We ran DFT (PBEsol) on monoclinic AuNaRb3ICl2 (#6) (remark: without LO-TO splitting) and found that its top zone-centre optical mode is 148 1/cm. When triclinic SnZrTiWS8 (#2) is calculated with r2SCAN+D3(BJ)-ATM (remark: doubtful: the cell and its end members may not have kept one structure), the WTiSn2S8–WTiZr2S8 mixing energy (C2/m endmembers as reference) is 1.295 meV/atom. We ran DFT (r2SCAN) on tetragonal RhSrGeSi2 (#107) and found that its ρ_ph(300 K) in the ab plane is 38.75 μΩ-cm, its c-axis electron-phonon resistivity at 300 K is 33.72 μΩ-cm, its electron-phonon coupling parameter is 0.581 and its electronic mean free path at T = 300 K is 5.728 nm. We ran rVV10 on BiSb3S4Br4 (P1) and found that its formation energy from the elements is -0.67 eV/atom. We ran PET-OMAD-S (machine-learned potential) on tetragonal NbNO (#109) and found that its volume per atom is 13.0 Å³/atom. Experiment gives NbNO (P21/c) a volume of 10.65 Å³/atom (diffraction). We ran AM05 on tetragonal GaIr2Mg (#123) (biaxially strained by +0.75% in the (100) plane) and found that its electronic density of states near the Fermi level (within about 0.2 eV) is 0.312 states/eV per atom and its average Fermi velocity is 7.919 10⁵ m/s. When trigonal BSe (#164) (with the lattice vectors of BS) is calculated with evGW0@r2SCAN, the calculated bandgap is 2.89 eV. We ran hybrid DFT (HSE06) on orthorhombic NiCaSe2 (#63) (remark: doubtful) and found that its calculated min. direct gap is 0.722 eV.